Calculated properties

Calculations on cubic potassium tantalate (-2.4% biaxial strain in the (001) plane) with HSE06@PBE yield a theoretical smallest direct gap of 4.592 eV. Experiment gives unstrained KTaO3 (Pm-3m) a smallest direct gap of 4.35 eV (single crystal, spectroscopic ellipsometry).
Calculations on trigonal PbAs2O6 (P-31m) (on the lattice of HgAs2O6) with HSE06@PBE yield a theoretical smallest direct gap of 3.419 eV.
Calculations on zinc-blende aluminum phosphide (+1% biaxial strain in the (001) plane) with HSE06 hybrid DFT yield a theoretical smallest direct gap of 4.040 eV. Measurements on unstrained AlP (zincblende, F-43m) find a smallest direct gap of 3.62 eV (300 K, excitonic gap, photoluminescence).
With DFT (PBEsol), we obtain for CuAu-ordered Ga0.5Al0.5N a theoretical smallest direct gap of 2.799 eV.
With B3LYP, we obtain for w-boron nitride a theoretical smallest direct gap of 10.46 eV. In experiments on BN (hexagonal (layered), P63/mmc), the smallest direct gap is 6.42 eV (film, 300 K, photocurrent excitation spectroscopy).
Calculations on Ruddlesden-Popper Sr2TiO4 (I4/mmm) (-3% biaxial strain in the (001) plane) with r2SCAN meta-GGA yield a theoretical smallest direct gap of 2.754 eV.
With GW (G0W0 from PBEsol), we obtain for perovskite cesium calcium fluoride a theoretical smallest direct gap of 10.45 eV.
Calculations on alpha-magnesium antimonide with HSE06@PBE yield a theoretical smallest direct gap of 1.744 eV.
With DFT (PBE), we obtain for NaCl-type barium sulfide a theoretical smallest direct gap of 2.518 eV. As measured, it has a smallest direct gap of 3.94 eV (NaCl structure, 2 K, at X).
Calculations on tetragonal ordered In0.75Ga0.25As (P-4m2) with HSEsol yield a theoretical smallest direct gap of 0.441 eV. Measurements on In0.75Ga0.25As (alloy, F-43m) find a band gap of 0.57 eV (13 K, photoluminescence).
Calculations on trigonal GaAl2N3 (P3m1) (-2% biaxial strain in the (0001) plane) with GW (G0W0 from PBE) yield a theoretical smallest direct gap of 4.521 eV. As measured, GaAl2N3 (alloy, P63mc) has a band gap of 4.87 eV (film, optical transmittance and reflectance).
Calculations on MgCdS2 (P3m1) with PBE0@PBE yield a theoretical smallest direct gap of 3.691 eV.
With HSE06 hybrid DFT, we obtain for zinc-blende GaAs (F-43m) (+1.5% biaxial strain in the (001) plane) a theoretical smallest direct gap of 1.155 eV. In experiments on unstrained GaAs (F-43m), the band gap is 1.43 eV (bulk).
With HSE06 hybrid DFT, we obtain for cubic barium fluoride (Fm-3m) (at 10 GPa) a theoretical smallest direct gap of 9.617 eV. As measured, BaF2 (fluorite, Fm-3m) at ambient pressure has a smallest direct gap of 11.0 eV (single crystal, Γ15-Γ1 interband transition, above exciton peak, reflection spectra).
With HSE06@PBE, we obtain for tetragonal Al3PSb2 (I-4m2) (+3.38% shear strain between [001] and [100]) a theoretical smallest direct gap of 1.402 eV.
With DFT-LDA, we obtain for monoclinic AlBN2 (Cm) (-0.5% biaxial strain in the (001) plane) a theoretical smallest direct gap of 3.408 eV.
With DFT (PBEsol), we obtain for trigonal BaCa2Sb2 (P-3m1) a theoretical smallest direct gap of 1.421 eV.
Calculations on zinc telluride (+3% uniaxial strain along [111], other dimensions held) with PW91 yield a theoretical smallest direct gap of 1.079 eV. As measured, unstrained ZnTe (cubic, F-43m) has a band gap of 2.26 eV (300 K).
Calculations on rhombohedral BaTiO3 (R3m) (+1.5% biaxial strain in the (0001) plane) with GW (G0W0 from LDA) yield a theoretical smallest direct gap of 4.526 eV. Measurements on unstrained BaTiO3 (tetragonal, P4mm) find a smallest direct gap of 3.13 eV (single crystal, 298 K, from k^2 extrapolation, optical absorption edge).
With HSE06 hybrid DFT, we obtain for aluminum nitride (-1% biaxial strain in the (0001) plane) a theoretical smallest direct gap of 5.702 eV. In experiments on unstrained AlN (wurtzite, P63mc), the band gap is 6.2 eV (298 K).
Calculations on anatase-type tin dioxide with rev-vdW-DF2 yield a theoretical smallest direct gap of 1.237 eV. Experimentally, SnO2 (P42/mnm) has a band gap of 3.6 eV (bulk).
Calculations on hexagonal lithium arsenide (P63/mmc) (+3% uniaxial strain along [0001]) with B3LYP yield a theoretical smallest direct gap of 2.889 eV.
With WC, we obtain for zinc-blende ZnS (F-43m) (+3% biaxial strain in the (001) plane, other dimensions held) a theoretical smallest direct gap of 1.753 eV. When unstrained ZnS (zincblende, F-43m) is measured, the band gap is 3.68 eV (300 K).
Calculations on rhombohedral TlYS2 (R-3m) with DFT (PBEsol) yield a theoretical smallest direct gap of 2.316 eV.
With HSE06 hybrid DFT, we obtain for cubic SnOS (P213) a theoretical smallest direct gap of 1.157 eV.
With GW (G0W0 from PBE), we obtain for YAlN2 (P3m1) a theoretical smallest direct gap of 3.396 eV.
Calculations on 3C-silicon carbide (+2% uniaxial strain along [110]) with GW (G0W0 from PBE) yield a theoretical smallest direct gap of 5.438 eV. As measured, unstrained SiC (cubic, F-43m) has a smallest direct gap of 6.0 eV (300 K).
With HSE06@PBE, we obtain for NaInO2 (R-3m) a theoretical smallest direct gap of 3.599 eV. In experiments on it, the band gap is 3.9 eV (rhombohedral delafossite, powder, diffuse reflectance spectroscopy).
Calculations on Be2C (Fm-3m) (at 5 GPa) with GW (G0W0 from PBE) yield a theoretical smallest direct gap of 5.364 eV.
Calculations on antifluorite sodium sulfide (Fm-3m) (+2% biaxial strain in the (001) plane) with HSE06@PBE yield a theoretical smallest direct gap of 3.354 eV.
Calculations on trigonal Pb2CdS2Se (P-3m1) with GW (G0W0 from PBE) yield a theoretical smallest direct gap of 1.138 eV.
Calculations on trigonal BeZnSeTe (P3m1) (-1.5% biaxial strain in the (0001) plane) with r2SCAN meta-GGA yield a theoretical smallest direct gap of 1.971 eV.